DFT results

At the HSE level, AgCrP2S6 (No. 13) (ε = +2.4% along [001], all other strain components zero) (remark: not the ground state; doubtful: the step to a band edge, which was taken from another method's bands, may not hold here) shows a calculated Eg of 2.02 eV. Measurements on unstrained AgCrP2S6 (P2/c) find an optical gap of 1.32 eV (300 K, absorption onset from transmission and reflection).
According to GW (G0W0 from r2SCAN), SnZnS2 (No. 186) (lattice fixed to that of SnZnSe2) has a calculated Eg of 1.81 eV.